Computed values

At the r2SCAN level, orthorhombic GaAlB2As4 in Amm2 shows a calculated energy gap of 0.89 eV.
At the MACE-MPA-0 (machine-learned potential) level, monoclinic Rb2KTlCl4 in P2/m shows an arithmetic mean of the Voigt and Reuss shear moduli of 9.35 GPa, a Young's modulus (Voigt–Reuss–Hill average) of 23.98 GPa, a Poisson's ratio (Voigt–Reuss–Hill average) of 0.283, a polycrystalline longitudinal sound velocity of 3.085 km/s, a transverse wave speed cT in a polycrystalline solid of 1.698 km/s and a Debye temperature derived from elastic moduli of 171.2 K.
According to PBEsol, orthorhombic Sc6Ni2PdZn3 in Cmmm has a DOS within ~0.4 eV of EF of 0.716 states/eV per atom, an arithmetic mean of the Voigt and Reuss shear moduli of 44.59 GPa, a Young's modulus (Voigt–Reuss–Hill average) of 116.3 GPa, a highest phonon frequency at q = 0 for the cell used in the calculation of 256.8 1/cm, an energy relative to the composition-weighted average of Sc2NiZn and Sc2PdZn in their P4/mmm forms of 5.999 meV/atom and a Poisson's ratio (Voigt–Reuss–Hill average) of 0.305.
At the PET-OMat-S (machine-learned potential) level, tetragonal Ag10CoNi in I4/mmm shows a lowest zone-centre optic mode frequency (negative when imaginary) of 53.58 1/cm.
According to r2SCAN+SOC, triclinic NaAuHPS4 in P1 has an E_form of -0.47 eV/atom.
At the BEEF-vdW level, monoclinic K2Pb2S3 in C2/m shows an E_form of -0.84 eV/atom.
At the r2SCAN level, rhombohedral PbSc2RuO6 in R3 (+2% biaxial strain parallel to (0001)) shows a lowest zone-centre optic mode frequency (negative when imaginary) of -302.5 1/cm.
According to mBJ, trigonal GaAl2NP2 in P3m1 (+1% biaxial strain parallel to (0001)) has a calculated energy gap of 0.99 eV.
At the HSE06 level, orthorhombic AgCNTe in Pnnm shows a calculated energy gap of 2.83 eV.
At the HSE06 level, monoclinic Ca2ReNi2 in C2/m shows an E_form of 0.26 eV/atom.
At the PBEsol level, orthorhombic GeS2 (germanium disulphide) in Fdd2 (+1.6% uniaxial deformation along [010]) shows a length of lattice vector a of 10.97 Å, a b-axis length of 22.91 Å, a lattice parameter c of 7.977 Å, a crystal density of 2.718 g/cm3, an avg. NN distance rNN of 2.230 Å and a minimum distance from S to its nearest neighbors of 2.227 Å. In experiments on GeS2 (Fdd2), a = 11.66, b = 22.34, c = 6.86 Å (diffraction, on the paper's own axes). In experiments on unstrained GeS2 (orthorhombic, Fdd2), the density is 3.01 g/cm³.
At the r2SCAN level, tetragonal AgAlO2 (silver aluminium oxide) in I-42d shows a crystal density of 5.473 g/cm3, an avg. NN distance rNN of 1.920 Å, a length of lattice vector a of 4.980 Å, a lattice parameter c of 8.164 Å and a minimum Ag–neighbor distance d_min of 2.400 Å.
At the LDA level, tetragonal MgPb2S2Se in I4/mmm shows an average volume per atom of 23.3 Å³/atom.
According to HSE06, hexagonal trisodium antimonide (external pressure of 8 GPa) has a length of lattice vector a of 4.949 Å, a lattice parameter c of 8.692 Å, a crystal density of 3.437 g/cm3, an avg. NN distance rNN of 2.857 Å, a minimum distance from Sb to its nearest neighbors of 2.857 Å and a longest Sb bond length in the first coordination shell of 3.194 Å. As measured, Na3Sb (hexagonal, P63/mmc) at ambient pressure has a density of 2.67 g/cm³ (calculated density). As measured, Na3Sb (α, hexagonal, P63/mmc) at ambient pressure has a = 5.36, c = 9.5 Å.
At the DD-r2SCANH level, trigonal Mg2CdHgTe4 in P3m1 (+2% biaxial strain parallel to (0001)) shows a calculated energy gap of 1.29 eV.
At the DD-r2SCANH level, rhombohedral La2ZnNiO6 in R-3 shows a calculated energy gap of 2.31 eV.